Calculated properties

Er2AsO2 (I4/mmm); GGA-PBEsol; near-Fermi-level density of states (DOS, window half-width ≈ 0.2 eV) 2.071 states/eV per atom; spin polarization P close to the Fermi level -92.46 %; maximum local spin moment 2.789 μB
Ba4PBr5 (Immm, no. 71); EV93 (remark: doubtful); orientationally averaged effective hole mass (harmonic average) 3.130 m0
AgCuC2 (C2/m, no. 12); GGA-PBEsol; calculated electronic band gap 0.0 eV
Cd2HgZn3S6 (P3m1, no. 156), biaxial ε_∥ = -1%, (10-10) plane; HSEsol+SOC; calculated min. direct gap 1.759 eV
Mg2Cd2HgSeTe4 (Cm, no. 8), -3% (010) biaxial strain, out-of-plane dimension fixed; GGA-PBEsol; elastic strain energy 17.76 meV per atom; mean in-plane stress σ_∥ (positive = tensile) -3.078 GPa
In4As2PSb (I-4, no. 82), +2% (001) biaxial strain, out-of-plane dimension fixed; r2SCAN meta-GGA; elastic strain energy 8.583 meV per atom; mean in-plane stress σ_∥ (positive = tensile) 2.220 GPa
Li2YBiTe4 (P2/m, no. 10); HSE06 hybrid DFT; calculated min. direct gap 2.054 eV
BaSrCa4P4 (C2/m, no. 12); PET-OMat-S+D3(BJ) (machine-learned potential); compression modulus 42 GPa
PdNiSi2 (P4/mmm, no. 123); r2SCAN meta-GGA; heat of formation -0.2 eV/atom
CdHg3S4 (R3m, no. 160), at p = 0.5 GPa; HSE12; calculated min. direct gap 1.017 eV
half-Heusler ZrCoBi, uniaxially strained by -2% along [110]; GGA-PBEsol (remark: without LO-TO splitting); highest-frequency Γ mode without LO–TO splitting 232 1/cm
CdI2-type tin(IV) selenide, [11-20], [0001] shear strain component = +3.38%; rVV10 (remark: doubtful: it relaxed to a cell whose proportions differ from the given one's by over 8%); calculated min. direct gap 0.280 eV; vs experimental value: unstrained SnSe2 (CdI2 type (C6), P-3m1): smallest direct gap = 1.62 eV (direct transition, optical absorption)
SnSi2Ge3 (Imm2, no. 44); sX-LDA; calculated min. direct gap 0.730 eV
MgHfPd2 (P4/mmm, no. 123); r2SCAN meta-GGA; heat of formation -0.7 eV/atom
Y6Zn3AlGa2 (Immm, no. 71), uniaxially strained by +1.2% along [001]; GGA-PBEsol; volume per atom 22 Å³ per atom
cubic boron phosphide; RPA@r2SCAN; heat of formation -0.5 eV/atom; vs experimental value: formation enthalpy = -0.5984 eV/atom (298 K, fluorine combustion calorimetry)
titanium orthosilicate (P2/c, no. 13), same cell size and shape as SnSiO4; BEEF-vdW; calculated min. direct gap 2.223 eV
BeCdSe2 (Cm, no. 8), biaxial ε_∥ = -0.75%, (010) plane; GGA-PBEsol; elastic strain energy 0.947 meV per atom; mean in-plane stress σ_∥ (positive = tensile) -0.930 GPa
Mo2RuRh3Si2 (I4mm), -1.6% uniaxial strain along [110]; MACE-MPA-0 (machine-learned potential); volume per atom 14 Å³ per atom
BiSbNb2O8 (I-4, no. 82); r2SCAN+D3(BJ)-ATM; mean electronic dielectric constant ε_∞ 6.461; n_avg (long-wavelength limit, mean over directions) 2.542; optical birefringence (extraordinary minus ordinary) -0.184
BaZn2 (P6/mmm, no. 191); DFT-LDA; volume per atom 25 Å³ per atom
HfTiAl4 (F-43m, no. 216); PET-MAD-S 1.6 (machine-learned potential); heat of formation -0.4 eV/atom
Ga2AlP2As (Imm2, no. 44), biaxial ε_∥ = +1%, (010) plane; GGA-PBEsol; volume per atom 21 Å³ per atom
Ti2CuPdAl2 (C2/m, no. 12), same cell size and shape as Zr2CuPdAl2; r2SCAN meta-GGA; near-Fermi-level density of states (DOS, window half-width ≈ 0.2 eV) 0.606 states/eV per atom; spin polarization P close to the Fermi level 8.92 %; maximum local spin moment 1.230 μB